BiCaNa (P4/nmm); DFT-PBE; magnetic moment 0.00 μB/atom
Pd2MnLiO6 (C2/m); r2SCAN+U; magnetic moment 0.00 μB/atom
TiMnI2Cl2 (P-3m1); r2SCAN+U+rVV10; formation energy -1.33 eV/atom
Ba2SbBr (Fm-3m); HSEsol; volume 34.9 Å³/atom
NaSiH3 (Pnma); DFT-PBE; magnetic moment 0.00 μB/atom
CrO (P42/mmc); r2SCAN+U; formation energy -1.90 eV/atom
Hf3Ge2SiTe3 (Pmmn); r2SCAN+rVV10; magnetic moment 0.00 μB/atom
CaKF3 (P4/mmm); DFT-r2SCAN; formation energy -3.58 eV/atom
macedonite (TiPbO3); DFT-HSE06; formation energy -2.38 eV/atom [observed: formation enthalpy -1191 kJ/mol (single crystal, 298 K, Knudsen effusion mass spectrometry with DSC heat capacities)]
filled skutterudite Fe4ThP12; r2SCAN, Reuss's bound at 300 K; Reuss bulk modulus at 300 K by r2SCAN 165.4 GPa
LuHf2O8As (I-42m); DFT-r2SCAN; magnetic moment 0.00 μB/atom
ScYH4 (P4/mmm); DFT-PBE; density 3.67 g/cm³; energy above competing phases 18 meV/atom; cohesive energy 3.57 eV/atom; states at Fermi level 0.24 per eV per atom